Simulation summary

WC run on VNb5N6 in P-6m2, +1% biaxial strain in the (11-20) plane finished: mean density of states in a window of roughly ±0.4 eV centred on EF = 0.276 states/eV per atom
GW (G0W0@PBE) run on GaAlAsP in Pmm2, P = 1.5 GPa (remark: doubtful: the result may have an error that comes from the set-up or the analysis) finished: computed E_gap = 1.78 eV
optB88-vdW run on BN in Fmm2, -1.2% isotropic strain within the (010) plane (remark: without LO-TO splitting) finished: maximum zone-center phonon frequency (no LO-TO splitting) = 1443 cm^-1; vs experiment: unstrained BN (hexagonal, AA' stacking, P63/mmc): highest zone-centre phonon = 1367 cm⁻¹ (infrared spectroscopy)
r2SCAN run on CeCdCuO4 in I4mm, ε_[110] = +1%, uniaxial finished: lattice parameter a = 3.888 Å, lattice constant c = 11.66 Å, crystal density = 7.160 g cm⁻³, average nearest-neighbour interatomic distance = 2.124 Å, shortest center-to-vertex distance in the Cu coordination polyhedron = 1.948 Å, maximum first-shell bond length around copper = 1.948 Å
r2SCAN run on NaFeN in P6_3mc, -1% isotropic strain within the (10-10) plane finished: computed direct band gap = 0.944 eV
PET-MAD-S 1.6 (machine-learned potential) run on Sn2N2S in P6_3/mmc finished: formation enthalpy = 0.12 eV per atom
GFN1-xTB (tight binding) run on Ge9SnSi2 in Cm, ε_[010] = +3%, uniaxial finished: cell volume per atom = 24.7 A^3/atom
PBEsol run on YInAlGaO6 in R3, +1% isotropic strain within the (0001) plane (remark: doubtful) finished: orientationally averaged effective hole mass (harmonic average) = 2.062 mₑ
PBE run on cubic Cs2AgBiBr6 finished: cell volume per atom = 37.9 A^3/atom
PBE run on Sn2GePb in Pm finished: formation enthalpy = 0.13 eV per atom
mBJ run on Hf2SnGeO8 in Cmmm, +1.5% isotropic strain within the (010) plane finished: orientationally averaged effective hole mass (harmonic average) = 2.181 mₑ
PBEsol run on Cd5ZnS5Se in P2, ε_[001] = +3%, uniaxial finished: effective mass of electrons = 0.11 mₑ
SevenNet-l3i5 (machine-learned potential) run on Ag2TaNbO6 in R-3 finished: wavenumber of the lowest-lying optical phonon at the Brillouin zone centre (negative if imaginary) = -126.5 cm^-1
PBEsol run on Lu2ScInN4 in I-4m2 finished: cell volume per atom = 12.6 A^3/atom
PET-MAD-S 1.6 (machine-learned potential) run on InBN2 in R3m (remark: without LO-TO splitting) finished: maximum zone-center phonon frequency (no LO-TO splitting) = 1166 cm^-1
HSE06@PBE run on Bi2Se2Te, two-dimensional crystal, -0.8% in-plane biaxial strain finished: electron affinity χ = 4.32 eV
optB88-vdW run on wurtzite SiGe in P6_3mc (remark: without LO-TO splitting) finished: maximum zone-center phonon frequency (no LO-TO splitting) = 396 cm^-1; vs experiment: Si0.5Ge0.5 (diamond-type random alloy, Fd-3m): highest zone-centre phonon = 490 cm⁻¹ (film, 300 K, Raman scattering)
PBEsol run on sarcopside-type Ni3P2O8, P = 9 GPa finished: cell volume per atom = 9.7 A^3/atom; vs experiment: Ni3P2O8 (P21/c) at ambient pressure: volume = 10.65 Å³/atom (diffraction)
PBE run on GeSiN2O in P2_1, +1.5% isotropic strain within the (100) plane finished: maximum first-shell bond length around germanium = 1.856 Å, relative change in the (100) interplanar spacing = -0.808 %
SevenNet-l3i5 (machine-learned potential) run on HfTiN2 in Pmmn finished: cell volume per atom = 10.7 A^3/atom
PBE run on CuAl2-type CuIn2 finished: crystal density = 7.933 g cm⁻³, average nearest-neighbour interatomic distance = 2.817 Å, lattice parameter a = 6.690 Å, lattice constant c = 5.484 Å, mean distance between the copper site and the 10 closest atoms = 2.832 Å
PBEsol run on Pb2AsTaO6 in Amm2, -1% uniaxial strain along [001] finished: lattice parameter a = 8.165 Å, unit-cell edge length b = 5.780 Å, lattice constant c = 6.132 Å, crystal density = 8.793 g cm⁻³, average nearest-neighbour interatomic distance = 1.961 Å, shortest center-to-vertex distance in the As coordination polyhedron = 1.795 Å
MACE-MPA-0+D3(BJ) (machine-learned potential) run on Li2HgSiTe4 in I-42m finished: c44 = 11.57 GPa, Voigt-Reuss-Hill Poisson ratio ν_VRH = 0.358, polycrystalline P-wave velocity = 2.833 km s⁻¹, isotropic aggregate VS = 1.331 km s⁻¹, Debye temperature derived from elastic moduli = 144.3 K
PBE run on Hf4Zr2C3N3 in Cm finished: cell volume per atom = 12.3 A^3/atom